Compound & Space group & Functional & Result & expt. \\
\hline
Ca1 F6 Rb2 Sr1 & Fm-3m & DFT (PBE) & net spin moment 0.00 μB per atom & - \\
H1 La1 O2 & I4/mcm & r2SCAN+rVV10 & calculated density 6.27 g cm⁻³; decomposition energy (negative if stable) 220 meV per atom; cohesive energy 5.67 eV/atom & H1 La1 O2 (monoclinic, P21/m): density 5360 kg/m³ \\
LuOs2Si & R-3m & DFT (PBE) & calculated density 14.57 g cm⁻³; decomposition energy (negative if stable) 109 meV per atom; cohesive energy 6.82 eV/atom; DOS(E$_{F}$) 1.00 per eV per atom & - \\
calcium carbide (CaC$_{2}$) & Pa-3 & HSE06 hybrid DFT & calculated minimum direct band gap 4.86 eV & - \\
Cr1 F6 Hg1 K2 & Fm-3m & r2SCAN+U & calculated density 4.37 g cm⁻³; decomposition energy (negative if stable) 152 meV per atom & - \\
calcium titanate (CaTiO$_{3}$) & R-3 & HSE06 hybrid DFT & calculated band gap E$_{g}$ 5.48 eV & CaTiO3 (perovskite): band gap 3.5 eV (approximate value) \\
lutetium(III) selenide (Lu$_{2}$Se$_{3}$) & C2/m & optB86b-vdW & net spin moment 0.00 μB per atom & - \\
potassium tetrafluoropalladate(II) (K$_{2}$PdF$_{4}$) & P4/mmm & HSE06 hybrid DFT & calculated minimum direct band gap 3.57 eV & - \\
LiReO4 & P63mc & r2SCAN meta-GGA & atomic volume 25.0 Å³ per atom & LiReO4 (P-1): volume 14.47 Å³/atom (diffraction) \\
Au1 In2 & P2$_{1}$/m & r2SCAN meta-GGA & calculated band gap E$_{g}$ 0.00 eV & Au1 In2 (Fm-3m): band gap 0 eV (a metal, no gap) \\
H1 La1 Mo1 N2 & P4/mmm & r2SCAN meta-GGA & K$_{0}$ 203 GPa & - \\
As2 Fe1 Li1 Rb2 & P-4m2 & r2SCAN+rVV10 & largest atomic magnetic moment 3.40 μB; saturation magnetisation μ_0M_s 0.00 T; min(E$_{non}$-FM) − E$_{FM}$ -380 meV per magnetic atom & - \\
O12 Tl6 U1 & R-3 & r2SCAN meta-GGA & calculated density 10.18 g cm⁻³; cohesive energy 4.03 eV/atom & - \\
Cs1 Mg1 O4 V1 & F-43m & HSE06 hybrid DFT & calculated band gap E$_{g}$ 5.35 eV & - \\
La4NiPtSb4 & P-6m2 & r2SCAN meta-GGA & K$_{0}$ 74 GPa & - \\
bismuth (Bi) & C2 & r2SCAN+rVV10 & calculated density 9.83 g cm⁻³; decomposition energy (negative if stable) 116 meV per atom; cohesive energy 2.43 eV/atom; DOS(E$_{F}$) 0.34 per eV per atom & Bi (R-3m): cohesive energy 207.1 kJ/mol (sublimation enthalpy at 298 K); Bi (rhombohedral, R-3m): density 9.8 g/cm³ (298 K) \\
LiNiO2 & P2/c & PBE+U & heat of formation -1.41 eV/atom & LiNiO2 (R-3m): formation enthalpy -593.2 kJ/mol (powder, 298 K, high-temperature oxide melt drop solution calorimetry) \\
Ba2Pb & Pnma & DFT (PBE) & net spin moment 0.00 μB per atom & - \\
Ba1 Li1 Sb1 & P6$_{3}$/mmc & r2SCAN meta-GGA & calculated density 4.58 g cm⁻³; cohesive energy 3.20 eV/atom & - \\
Ba1 Cr1 Cu1 Te3 & Cmcm & r2SCAN meta-GGA & heat of formation -0.87 eV/atom & - \\
Lu2 O5 Pb1 Zn1 & Imm2 & r2SCANh & calculated band gap E$_{g}$ 4.02 eV & - \\
Cs3 H6 In1 & Fm-3m & r2SCAN meta-GGA & atomic volume 21.8 Å³ per atom & - \\
Fe2 Ge1 Se5 & C2 & BEEF-vdW & calculated minimum direct band gap 0.52 eV & - \\
Br1 Ca2 H3 & P-3m1 & r2SCANh & calculated minimum direct band gap 3.08 eV; calculated density 3.01 g cm⁻³; decomposition energy (negative if stable) 15 meV per atom & - \\